We ran GGA-PBE on W2NbCN2 (space group #6) and found that its density of electronic states g(E) within roughly 0.4 eV on either side of the Fermi level is 0.382 states/eV per atom.

When hafnium aluminum carbide (Hf3Al3C5) (space group #194) (-1% equibiaxial strain in (0001)) is calculated with r²SCAN, the density of electronic states g(E) within roughly 0.4 eV on either side of the Fermi level is 0.074 states/eV per atom.

We ran r²SCAN on α-quartz SiO2 (space group P3221) and found that its calculated minimum direct band gap is 6.876 eV. Experimentally, SiO2 (P42/mnm) has an optical gap of 8.75 eV (single crystal, 290 K, optical absorption threshold).

We ran AM05 on calcium cobalt tungsten sulfide (Ca2CoWS6) (space group #225) (P = 8 GPa) (remark: doubtful) and found that its density of electronic states g(E) within roughly 0.2 eV on either side of the Fermi level is 0.533 states/eV per atom and its spin polarisation near the Fermi level is 22.71 %.

We ran SevenNet-l3i5 (machine-learned potential) on B2 AuMg (space group Pm-3m) (remark: without LO-TO splitting) and found that its highest-frequency Γ mode without LO–TO splitting is 190 cm⁻¹.

We ran PET-OMAD-S (machine-learned potential) on zirconium titanium silicide (ZrTiSi2) (space group #59) (remark: without LO-TO splitting) and found that its highest-frequency Γ mode without LO–TO splitting is 398 cm⁻¹.

When Ga2PAs (space group #25) is calculated with LDA, the volume per atom is 20.8 Å^3/atom.

When WS2 (space group Pa-3) is calculated with rev-vdW-DF2, the D_calc is 8.031 g/cc, the average nearest-neighbor distance is 2.421 Å, the length of lattice vector a is 5.897 Å and the minimum W–neighbor distance d_min is 2.421 Å. As measured, WS2 (C7, P63/mmc) has a density of 7.5 g/cm³.

When L12 NiAu3 is calculated with WC, the frequency of the lowest Γ-point optical mode (negative values denote imaginary frequencies) is 101.6 cm⁻¹.

When GeWO5 (space group #26) is calculated with PET-OMat-S (machine-learned potential), the volume per atom is 12.7 Å^3/atom.

When barium zirconium titanium oxide (Ba3ZrTi2O9) (space group #38) (+2% equibiaxial strain in (100)) is calculated with rigid-ion Morse (force field) (remark: doubtful), the ΔE vs. the undeformed cell is 9.318 meV atom⁻¹ and the mean biaxial stress (tension positive) is 5.304 GPa.

We ran r²SCAN+SOC on In2AlP2Sb (space group #44) (under biaxial strain of +1.5% in the (100) plane, other dimensions fixed) and found that its calculated minimum direct band gap is 0.484 eV.

We ran r²SCAN+rVV10 on Sn2Si5Ge7 (space group #44) (Imm2 site ordering, fraction of unlike pairs = 48%) and found that its calculated bandgap is 0.44 eV.

We ran GGA-PBE on a 2D form of Hg6Si2O7 (+1.2% uniaxial strain along the shortest lattice vector) and found that its electron affinity is 3.64 eV.

We ran PET-OMat-S (machine-learned potential) on Ni3AgN (space group Pm-3m) and found that its volume per atom is 11.1 Å^3/atom.

When zirconium vanadium oxide (ZrVO4) (space group #26) (spin-polarized, FM) is calculated with rev-vdW-DF2+U, the maximum site-projected spin moment is 1.051 μ_B.

We ran RPBE on YAu2Si2 (space group I4/mmm) (remark: doubtful: it includes the strain energy of another functional's geometry) and found that its formation energy per atom is -0.53 eV atom⁻¹.

When tungsten molybdenum silicide (WMoSi4) (space group #3) (+2% equibiaxial strain in (001)) is calculated with GGA-PBEsol, the ΔE vs. the undeformed cell is 16.45 meV atom⁻¹ and the mean biaxial stress (tension positive) is 9.687 GPa.

We ran GGA-PBE on SrZrO2Se (space group #123) and found that its volume per atom is 19.4 Å^3/atom.

We ran PET-MAD-S 1.6+D3(BJ) (machine-learned potential) on Zn5Hg2SeTe6 (space group #44) and found that its bulk modulus B is 48 GPa.

We ran r²SCAN on D022 VAl3 (space group I4/mmm) (+3.6% biaxial strain in the (001) plane) (remark: without LO-TO splitting) and found that its highest-frequency Γ mode without LO–TO splitting is 347 cm⁻¹.

We ran GGA-PBEsol on a 2D form of BiSbSTe2 (remark: doubtful) and found that its electron affinity is 4.12 eV.

When PbZnSiSe4 (space group #82) is calculated with rev-vdW-DF2, the reciprocal of the direction-averaged inverse hole effective mass is 0.710 mₑ.

When β-caesium chloride (P = 6 GPa) is calculated with GGA-PBEsol, the total (electronic + ionic) dielectric constant is 4.6. In experiments on CsCl (Pm-3m) at ambient pressure, the static permittivity is 6.968 (300 K).

We ran PET-OMAD-S (machine-learned potential) on Mg2ZnSi2 (space group P2/c) and found that its bulk modulus B is 59 GPa.

We ran GGA-PBEsol on Si5Ge3 (space group #215) (P = 0.5 GPa) (remark: without LO-TO splitting) and found that its highest-frequency Γ mode without LO–TO splitting is 469 cm⁻¹.

We ran PW91 on Fe3Co2Ni7 intermetallic (space group #115) (-2.4% equibiaxial strain in (001)) and found that its density of electronic states g(E) within roughly 0.4 eV on either side of the Fermi level is 0.752 states/eV per atom, its spin polarisation near the Fermi level is -54.59 % and its maximum site-projected spin moment is 2.837 μ_B.

We ran PBE+D3 on RbAg3O2 (space group P-3m1) and found that its reciprocal of the direction-averaged inverse hole effective mass is 0.780 mₑ.

When CdI2-type iron diiodide (-1% uniaxial deformation along [11-20]) is calculated with r²SCAN+rVV10, the average lateral strain is 0.234 %.

When yttrium scandium indium nitride (YSc2InN4) (space group #139) (under uniaxial strain of -2.4% in the [110] direction, other dimensions fixed) is calculated with GGA-PBE, the electron effective mass is 0.32 mₑ.

When WMo3S8 (space group P-6m2) (+1.5% uniaxial strain along [11-20], other dimensions held) is calculated with GFN1-xTB (tight binding), the electron effective mass is 0.84 mₑ.

We ran vdW-DF-cx on Cd2TeSe (space group #8) (-1.5% uniaxial deformation along [010]) and found that its calculated minimum direct band gap is 0.514 eV.